Al₃ZnO₅ (space group C2/m, No. 12) by r²SCAN => mean atomic volume 10.1 Å3/atom
MoW₂MgN₆ (space group R3m, No. 160) by r²SCAN => net spin moment 0.00 μB per atom
YbLi₂GeS₄ (space group I-42m, No. 121) by r²SCAN+rVV10 => shear modulus 26 GPa, Young's modulus E 66 GPa
Si3N4 (space group Pmn21) by r²SCAN => ΔE_f -1.15 eV per atom [experimental value: Si3N4 (P63): formation enthalpy = -828 kJ/mol (powder, 298.15 K, fluorine combustion calorimetry)]
Bi₄Ba₃Cs₂(10-1) slab (space group P2₁/c, No. 14) by r²SCAN+rVV10 => specific surface energy 0.51 J/m^2
Ni₃NbSe₅ (space group P2₁/m, No. 11) by r²SCAN+rVV10 => maximum local magnetic moment 1.08 Bohr magnetons, magnetization 0.03 T, spin polarization ratio at the Fermi energy (absolute value) 31 %
CrAlO₄F (space group R3m, No. 160) by r²SCAN+rVV10 => net spin moment 0.00 μB per atom
Ga₂Mg₂S₅ (space group P-3m1, No. 164) by HSE => computed bandgap 2.37 eV
V₂ZnCuO₆ (space group C2/c, No. 15) by r²SCAN+U => computed bandgap 0.53 eV
FePO4 (space group C2) by r²SCAN+U => maximum local magnetic moment 3.33 Bohr magnetons, magnetization 0.00 T, magnetic energy difference ΔE = E_other − E_FM (lowest-energy other order) -4 meV per magnetic atom [experimental value: FePO4 (Pnma): ordered moment = 4.15 μB (for Fe, at 2 K, by neutron diffraction, on a powder)]
Al₃YSe₆ (space group P-31m, No. 162) by r²SCAN+rVV10 => computed bandgap 1.45 eV
WCuF₈ (space group P2₁, No. 4) by r²SCAN+rVV10 => crystal density 4.98 g/cm^3, ΔE vs. competing phases 15 meV atom⁻¹, cohesion energy 4.54 eV per atom
IrBi₂Se₅ (space group P2/m, No. 10) by r²SCAN+rVV10 => ΔE_f -0.33 eV per atom
CuAg₂SbO₄ (space group P1, No. 1) by r²SCAN+rVV10 (remark: the magnetic order is undecided) => net spin moment 0.07 μB per atom
Pt₃Mn₄Li (space group Pmmm, No. 47) by r²SCAN => shear modulus 70 GPa, Young's modulus E 179 GPa
GaMgAt₅ (space group C2/m, No. 12) by r²SCAN+rVV10 => ΔE_f -0.60 eV per atom
Mn₃CaO₄ (space group I-42m, No. 121) by r²SCAN => magnetisation μ₀M with spins free to rotate 0.07 T, net moment per magnetic atom from an unconstrained noncollinear calculation 0.22 Bohr magnetons
FeSi₃ (space group P4/nmm, No. 129) by r²SCAN => crystal density 4.25 g/cm^3, ΔE vs. competing phases 168 meV atom⁻¹, cohesion energy 4.71 eV per atom, density of states at the Fermi energy 0.48 per eV per atom
Ti7CrAl24 (space group P4/mmm) by r²SCAN (remark: the magnetic order is undecided) => net spin moment 0.06 μB per atom
CaSnN2 (space group R-3m) by HSE => computed bandgap 2.77 eV [experimental value: band gap = 2.3 eV (UV-vis diffuse reflectance)]
Fe₂NiLi₂O₅ (space group C2/c, No. 15) by r²SCAN+U => maximum local magnetic moment 3.95 Bohr magnetons, magnetization 0.00 T, magnetic energy difference ΔE = E_other − E_FM (lowest-energy other order) -133 meV per magnetic atom
Fe₈NbZr₂Sc(001) slab (space group P-4m2, No. 115) by r²SCAN+rVV10 => E_vac − E_F 3.66 eV
ZrS₃ (space group P2₁/m, No. 11) by r²SCAN+rVV10 => ΔE_f -1.44 eV per atom [experimental value: formation enthalpy = -619.8 kJ/mol, or -1.606 eV/atom (powder, assessed value from Chemical Thermodynamics of Zirconium)]
AcBiOS2 (space group P4/nmm) by vdW-DF3-opt2 => ΔE_f -1.86 eV per atom